Computed values

Compound, Space group, System, Functional, Result, experiment
chalcopyrite silver indium diselenide, -, "biaxial ε_∥ = +2%, (001) plane", r²SCAN, frequency of the lowest Γ-point optical mode (negative values denote imaginary frequencies) 25.12 1/cm, -
MgPd, P4/mmm, -, PBE, aggregate shear-wave velocity V_S 2.223 km s⁻¹; Debye temperature derived from elastic moduli 291.8 K, -
indium monotelluride, I4/mcm, "biaxial ε_∥ = +1%, (001) plane", PBEsol, mean atomic volume 31.0 Å³/atom, unstrained InTe (Fm-3m): volume = 29.22 Å³/atom (diffraction)
zinc-blende BP, F-43m, -1.5% uniaxial strain along [111], PBEsol, frequency of the lowest Γ-point optical mode (negative values denote imaginary frequencies) 814.1 1/cm; average high-frequency dielectric constant 9.341, "unstrained BP (zinc-blende, F-43m): electronic permittivity = 8.2"